Calculated properties

## alpha-caesium chloride, -1.5% biaxial strain in the (001) plane
HSE06 hybrid DFT results
computed lowest direct bandgap: 6.787 eV
measured: unstrained CsCl (Pm-3m): band gap = 8.1 eV

## Zn$_2$SeTe (space group Pm), -2.25% biaxial strain in the (001) plane
HSE06@PBE results
computed lowest direct bandgap: 1.887 eV
measured: unstrained ZnSe0.5Te0.5 (alloy, F-43m): band gap = 2.3 eV

## wurtzite ZnS (space group P63mc), -2% biaxial strain in the (0001) plane
HSE06@PBE results
computed lowest direct bandgap: 3.238 eV
measured: unstrained ZnS (2H, P63mc): band gap = 3.91 eV (2 K, gap at Gamma)

## Pb$_3$ZrTi$_2$O$_9$ (space group P4mm), +2.25% biaxial strain in the (001) plane, other dimensions held
B3LYP results
computed lowest direct bandgap: 4.434 eV

## 4H-carborundum
r2SCAN meta-GGA results
computed lowest direct bandgap: 3.791 eV
measured: SiC (3C, F-43m): smallest direct gap = 6.0 eV (298 K)

## K2CdF2Br2 (space group P4/mmm), on the lattice of K2CdF2I2
r2SCAN+D3(BJ) results
computed lowest direct bandgap: 4.160 eV

## rock-salt lithium hydride, -1.2% biaxial strain in the (111) plane
r2SCAN meta-GGA results
computed lowest direct bandgap: 3.625 eV

## Mg4H7F (space group Amm2)
GW (G0W0@PBE) results
computed lowest direct bandgap: 7.108 eV

## YScSi2O7 (space group C2), -1% biaxial strain in the (001) plane
DFT (PBE) results
computed lowest direct bandgap: 4.851 eV

## Ge$_2$Si$_3$ (space group C2/m), +2.4% biaxial strain in the (001) plane
HSE06 hybrid DFT results
computed lowest direct bandgap: 1.210 eV

## SnPbSSe, 2D sheet, +1.5% biaxial strain in its plane
PW91 results
computed lowest direct bandgap: 1.413 eV

## MoSSe, 2D sheet
DFT (PBEsol) results
computed lowest direct bandgap: 1.685 eV

## CsSnBrI$_2$ perovskite (space group P4/mmm)
WC results
computed lowest direct bandgap: 0.282 eV
measured: CsSnBrI2 (alloy, Pm-3m): band gap = 1.37 eV (film, optical absorption onset)

## AlBN$_2$ (space group R3m), +0.5% biaxial strain in the (0001) plane
GW (G0W0@PBE) results
computed lowest direct bandgap: 5.533 eV

## Sb2Te3 (space group Pnma)
BLYP+D3(BJ) results
computed lowest direct bandgap: 0.444 eV

## CdZn$_3$STe$_3$ (space group Pm), +2% biaxial strain in the (001) plane, other dimensions held
DFT (PBE) results
computed lowest direct bandgap: 0.636 eV

## RbHS (space group P21/m)
HSE06@PBE results
computed lowest direct bandgap: 4.254 eV

## In$_6$Se$_7$ (space group P2$_1$/m), -0.8% uniaxial strain along [010]
r2SCAN meta-GGA results
computed lowest direct bandgap: 0.181 eV
measured: unstrained In6Se7 (P21/m): smallest direct gap = 0.77 eV (300 K, microthermoreflectance)

## HfZrS$_4$, 2D sheet
r2SCAN meta-GGA results
computed lowest direct bandgap: 1.581 eV

## strontium nitride iodide (Sr$_2$NI) (space group R$\bar{3}$m)
HSE06@PBE results
computed lowest direct bandgap: 3.014 eV

## Ga$_3$AlAs$_4$ (space group Pmm2)
DFT (PBEsol) results
computed lowest direct bandgap: 0.753 eV
measured: Ga0.75Al0.25As (alloy, F-43m): band gap = 1.81 eV (film, 300 K, direct, reflectivity)

## WMoO$_6$ (space group Pm), +2.4% uniaxial strain along [010]
GW (G0W0@PBE) results
computed lowest direct bandgap: 3.320 eV

## β-GaAlO$_3$, +5.4% shear strain between [010] and [001]
GLLB-SC results
computed lowest direct bandgap: 6.248 eV
measured: GaAlO3 (alloy, R-3c): band gap = 6.45 eV (film, XPS energy-loss onset)

## Ba2ZrTiO6 (space group P4/mmm), -2% uniaxial strain along [001]
HSE06 hybrid DFT results
computed lowest direct bandgap: 3.844 eV

## Au$_2$ClBr (space group P3m1)
r2SCAN meta-GGA results
computed lowest direct bandgap: 0.298 eV

## PbZnSeTe (space group P3m1)
mBJ results
computed lowest direct bandgap: 2.211 eV

## Ag$_4$ClI$_3$ (space group P3m1)
DFT-LDA results
computed lowest direct bandgap: 0.914 eV

## HgMg$_3$S$_3$Te (space group Cm)
HSEsol results
computed lowest direct bandgap: 1.772 eV

## cubic trilithium bismuthide, -2.25% uniaxial strain along [111]
GW (G0W0@PBE) results
computed lowest direct bandgap: 1.898 eV

## Cd$_3$ZnSe$_4$ (space group Pm), +1.6% uniaxial strain along [100]
MS2 results
computed lowest direct bandgap: 0.940 eV

## Pb$_2$STe (space group Pm)
B3LYP results
computed lowest direct bandgap: 1.482 eV

## Sc$_7$InN$_8$ (space group P2/m)
r2SCANh results
computed lowest direct bandgap: 1.426 eV